{"compound": "tetragonal NbAs", "space_group": "I4_1md, tetragonal", "system": "substitutional W on the Nb site (WNb), 1 out of 18", "method": "WC", "remark": "doubtful: it includes the strain energy of another functional's geometry", "substitution energy [eV]": 1.47}
{"compound": "hexagonal Ti", "space_group": "P6/mmm, hexagonal", "system": "(11-20) surface plane, film thickness 9.0 Å", "method": "PW91", "calculated band gap [eV]": 0.00, "experiment": "bulk Ti (P63/mmc): band gap = 0 eV (a metal, no gap)"}
{"compound": "orthorhombic Hf2Ti4SiGeO16", "space_group": "I222, orthorhombic", "method": "HSE06", "remark": "doubtful: it includes the strain energy of another functional's geometry", "energy of mixing from HfTi2GeO8 and HfTi2SiO8 in the C222 structure [meV/atom]": -0.294}
{"compound": "monoclinic InGa3N2As2", "space_group": "Pm, monoclinic", "method": "PBE", "volume [Å³ per atom]": 18.2}
{"compound": "hexagonal TiCoSi", "space_group": "P-62m, hexagonal", "method": "PBE", "volume [Å³ per atom]": 13.0}
{"compound": "Sn3S2Se4", "space_group": "Cm", "method": "MACE-MPA-0+D3(BJ) (machine-learned potential)", "remark": "without LO-TO splitting", "highest zone-center phonon frequency [cm⁻¹]": 291}
{"compound": "rock-salt NaF", "space_group": "Fm-3m", "system": "(001) surface, 11.3 Å film", "method": "PBE", "remark": "doubtful: it includes the strain energy of another functional's geometry", "surface energy [J/m²]": 0.19}
{"compound": "rock-salt ZrC", "system": "substitutional P on the C site (PC), 1 out of 16", "method": "LDA", "density of states within about 0.4 eV of the Fermi level [states/eV per atom]": 0.180}
{"compound": "CsCl-type CsBr", "space_group": "Pm-3m", "method": "HSE06@PBE", "calculated smallest direct gap [eV]": 5.776, "experiment": "band gap = 7.3 eV"}
{"compound": "monoclinic IrCoGeSi", "space_group": "P2_1, monoclinic", "method": "PBE", "lowest optical phonon at the zone centre (negative if imaginary) [cm⁻¹]": 60.78}
{"compound": "trigonal Na2PdC2", "space_group": "P-3m1, trigonal", "system": "(11-20) surface plane, film thickness 4.5 Å", "method": "r2SCAN", "ionization potential [eV]": 3.25}
{"compound": "cotunnite (PbCl2)", "space_group": "Pnma", "system": "(010) surface, 6.7 Å film", "method": "HSE06@PBE", "ionization potential [eV]": 7.85}
{"compound": "monoclinic Ga2Al2P3Cl3", "space_group": "C2, monoclinic", "system": "(100) surface plane, film thickness 10.2 Å", "method": "PBEsol", "surface energy [J/m²]": 0.49}
{"compound": "TlF-I", "space_group": "P4/nmm, tetragonal", "system": "2D form, 2 ML", "method": "PBE", "hole mass (harmonic mean over directions) [m_e]": 1.180}
{"compound": "monoclinic Hf2Ta3NbC6", "space_group": "Pm, monoclinic", "system": "substitutional B on the C site (BC) (site 2 of 6), 1 out of 12", "method": "r2SCAN", "lattice constant a [Å]": 5.551, "lattice constant b [Å]": 3.203, "lattice constant c [Å]": 7.852, "mean distance from the doped site to its 6 nearest neighbours [Å]": 2.291, "change in volume per atom [%]": 0.755}
{"compound": "Sn3GeN2Br2", "system": "sheet", "method": "SevenNet-0 (machine-learned potential)", "remark": "doubtful: it relaxed to a cell whose proportions differ from the given one's by over 8%", "energy of mixing from Sn2NBr and Ge2NBr as such sheets [meV/atom]": 16.51}